Formula & Symmetry & Case & Method & Remark & Highest Γ-point phonon frequency [1/cm] & experiment \\
\hline
Zn₄S₃Te & P3m1 & - & DFT (PBEsol) & without LO-TO splitting & 333 & - \\
Zn₄Se₃Te & Cm & - & PET-MAD-S 1.6 (machine-learned potential) & without LO-TO splitting & 212 & - \\
Al₅PAs₄ & I4̄ & under biaxial strain of -4.5% in the (001) plane, other dimensions fixed & PET-OMat-S+D3(BJ) (machine-learned potential) & without LO-TO splitting & 476 & - \\
AlB₂N₂P & P3m1 & - & PET-OMAD-S (machine-learned potential) & without LO-TO splitting & 953 & - \\
fluorite-type strontium bromide & - & - & DFT (PBE) & without LO-TO splitting & 107 & - \\
TiSiC₂ & P3m1 & +1.2% equibiaxial strain in (0001) & DFT (PBE) & without LO-TO splitting & 807 & - \\
Fe3CoNi8 & P2/m & - & EAM (force field) & without LO-TO splitting & 311 & - \\
intermetallic NbTa & P4/mmm & using the HfTa cell parameters & MACE-MPA-0 (machine-learned potential) & without LO-TO splitting & 128 & - \\
LuTi₂S₄I & P4/mmm & - & SevenNet-l3i5 (machine-learned potential) & without LO-TO splitting & 354 & - \\
α-tin monoxide & P4/nmm & +1.2% equibiaxial strain in (001) & PBE+D3 & without LO-TO splitting & 428 & - \\
AuFeC2O6 & R-3 & - & MACE-MPA-0 (machine-learned potential) & not the ground state; doubtful: it relaxed to a cell whose proportions differ from the given one's by over 8%; without LO-TO splitting & 1282 & - \\
PbSiC₂ & P3m1 & -1% equibiaxial strain in (101̄0) & PET-OMat-S (machine-learned potential) & without LO-TO splitting & 791 & - \\
Be2RuPt & P4/mmm & +1.2% shear strain between [100] and [001] & DFT (PBEsol) & without LO-TO splitting & 505 & - \\
ScInGa₂O₆ (scandium indium gallium oxide) & P3̄m1 & under biaxial strain of -3% in the (101̄0) plane, other dimensions fixed & DFT (PBEsol) & without LO-TO splitting & 737 & - \\
YSc2InN4 & P2/m & - & PET-MAD-S 1.6 (machine-learned potential) & without LO-TO splitting & 620 & - \\
R8 silicon & R3̄ & - & DFT-LDA & without LO-TO splitting & 485 & Si (Fd-3m): highest zone-centre phonon = 521 cm⁻¹ (at room temperature, by Raman spectroscopy) \\
Ge₃Si & R3m & +2.4% equibiaxial strain in (112̄0) & DFT (PBEsol) & without LO-TO splitting & 380 & - \\
Cs₂MgS₂O₆ & R3̄m & - & MACE-MPA-0+D3(BJ) (machine-learned potential) & without LO-TO splitting & 854 & - \\
Ca2H2ClBr & P4mm & - & PBE+D3(BJ) & without LO-TO splitting & 1030 & - \\
magnesium tin nitride & P3m1 & - & r2SCAN meta-GGA & without LO-TO splitting & 676 & - \\
MgZn₃O₄ (magnesium zinc oxide) & P3m1 & - & rigid-ion Morse (force field) & without LO-TO splitting & 678 & - \\
HfZrVN3 & Imm2 & - & SevenNet-l3i5 (machine-learned potential) & without LO-TO splitting & 536 & - \\
vanadium ditelluride & - & two-dimensional crystal & CHGNet 0.3.0 (machine-learned potential) & without LO-TO splitting & 230 & - \\
intermetallic PdCdIn₈ & C222 & - & SevenNet-l3i5 (machine-learned potential) & without LO-TO splitting & 141 & - \\